Calculations on Hf2ZrS5Te in P3m1 (+1.6% biaxial strain in the (0001) plane) with PBE+D3(BJ) (remark: doubtful) yield a density of states within about 0.2 eV of the Fermi level of 0.145 states/eV per atom.
Calculations on GeBi<sub>4</sub>Te<sub>7</sub> in P-3m1 (+3% biaxial strain in the (0001) plane) with rev-vdW-DF2 yield a calculated band gap of 0.27 eV. As measured, unstrained GeBi4Te7 (P-3m1) has a band gap of 0.21 eV (powder, temperature dependence of resistivity in the intrinsic region).
Calculations on Ta2MoCo9 in R-3m (+0.8% uniaxial strain along [0001]) with PET-OMat-S (machine-learned potential) yield an energy relative to the unstrained cell of 0.878 meV/atom and a uniaxial stress, positive in tension of 2.917 GPa.
With r²SCAN, we obtain for InS in Pnma a density of states within about 0.2 eV of the Fermi level of 0.190 states/eV per atom and an energy relative to the Pnnm structure of 116.7 meV/atom.
With GGA-PBEsol, we obtain for C40 CrSi2 in P6222 (+2% uniaxial strain along [0001]) a volume of 11.7 Å³/atom. Measurements on unstrained CrSi2 (P6422) find a volume of 12.02 Å³/atom (diffraction).
Calculations on MnZn5O6 in P3m1 (+1.5% uniaxial strain along [11-20]) with GGA-PBE yield a net magnetic moment of 0.41 μB/atom.
Calculations on Mn2ZrTiO6 in R3 with rigid-ion Morse (force field) (remark: not the ground state; without LO-TO splitting) yield a highest zone-center phonon frequency of 783 cm-1.
Calculations on Sr<sub>3</sub>FeIrO<sub>6</sub> in R-3c with GGA-PBEsol yield a density of 6.935 g/cm³, a mean distance to the nearest neighbour of 2.158 Å, a lattice constant a of 9.549 Å, a lattice constant c of 11.04 Å and a mean distance from the Fe site to its 6 nearest neighbours of 2.112 Å.
Calculations on MnSbS<sub>3</sub> in R-3 (-2.4% biaxial strain in the (0001) plane) with optB88-vdW+U yield a largest spin moment on one atom of 3.568 μB.
Calculations on CdZn2O3 in Imm2 with HSE06@PBE yield a calculated band gap of 1.66 eV.
Calculations on CdZnTe<sub>2</sub> in P3m1 (-1.5% biaxial strain in the (0001) plane) with GGA-PBEsol yield a strain normal to the (0001) plane of 0.992 %.
With PBEsol+D3, we obtain for SnGeSi<sub>2</sub>O<sub>8</sub> in P3 a calculated band gap of 2.86 eV.
With LDA, we obtain for WTi<sub>3</sub>Si<sub>2</sub>Ge<sub>2</sub> in Pm a calculated band gap of 0.00 eV.
Calculations on SnGe in P63/mmc with GGA-PBE (remark: doubtful) yield a density of states within about 0.2 eV of the Fermi level of 0.495 states/eV per atom.
With revTPSS, we obtain for Hf<sub>2</sub>N<sub>2</sub>O in Cc a calculated smallest direct gap of 2.439 eV.
With LDA, we obtain for Ga<sub>3</sub>AsSb<sub>2</sub> in I-4m2 (-3% biaxial strain in the (001) plane) a mean in-plane stress, positive in tension of -3.352 GPa.